Simulation summary

DFT-PBE predicts that the Cu-Sn-Bi compound Cu$_4$SnBi$_{10}$ (R3m) (remark: doubtful: the cell's symmetry or starting geometry may have kept it from a lower structure) has a density of 7.162 g/cm³, a mean distance to the nearest neighbour of 2.654 Å, a lattice constant a of 9.274 Å, a lattice constant c of 23.00 Å and a mean distance from the Bi site to its first shell of neighbours of 2.833 Å. DFT-PBEsol predicts that cesium rubidium tin iodide (CsRbSn$_2$I$_6$) (P4/mmm) has a density of 4.340 g/cm³, a mean distance to the nearest neighbour of 3.328 Å, a lattice constant a of 6.152 Å, a lattice constant c of 12.30 Å and a mean distance from the Sn site to its 6 nearest neighbours of 3.076 Å. DFT (LDA) gives ordered InP$_{0.25}$As$_{0.75}$ (Fmm2) a density of 5.594 g/cm³ and a mean distance to the nearest neighbour of 2.557 Å. r²SCAN+rVV10 gives molybdenum tin selenide (Mo$_3$SnSe$_8$) (P-6m2) a density of 6.546 g/cm³, a mean distance to the nearest neighbour of 2.583 Å, a lattice constant a of 3.415 Å, a lattice constant c of 26.08 Å and a mean distance from the Se site to its 3 nearest neighbours of 2.583 Å. DFT (LDA) predicts that Al$_3$B$_3$N$_4$Sb$_2$ (Cm) has a density of 4.197 g/cm³, a mean distance to the nearest neighbour of 1.735 Å, a lattice constant a of 14.89 Å, a lattice constant b of 2.757 Å, a lattice constant c of 9.612 Å and a β of the conventional cell of 124.1 °. DFT (LDA) predicts that Ru$_3$MnB$_2$C$_2$ (P-6m2) has a density of 9.088 g/cm³, a mean distance to the nearest neighbour of 1.955 Å, a lattice constant a of 3.197 Å, a lattice constant c of 8.337 Å and a mean distance from the Ru site to its 6 nearest neighbours of 2.159 Å. DFT-PBEsol predicts that BaBiO2Cl (Cmcm) has a density of 6.375 g/cm³, a mean distance to the nearest neighbour of 2.503 Å, a lattice constant a of 5.874 Å, a lattice constant b of 12.86 Å, a lattice constant c of 5.705 Å and a mean distance from the Ba site to its 4 nearest neighbours of 2.631 Å. Experimentally, it has a = 5.88, b = 12.945, c = 5.677 Å (single crystal, single-crystal X-ray diffraction, on the paper's own axes). DFT-PBEsol predicts that zincblende indium arsenide (-1% equibiaxial strain in (001)) has a density of 5.636 g/cm³, a mean distance to the nearest neighbour of 2.628 Å, a shortest distance from In to its first shell of neighbours of 2.628 Å, a longest distance from In to its first shell of neighbours of 2.628 Å and a strain normal to the (001) plane of 1.128 %. Experimentally, unstrained InAs (cubic, F-43m) has a density of 5.667 g/cm³ (300 K).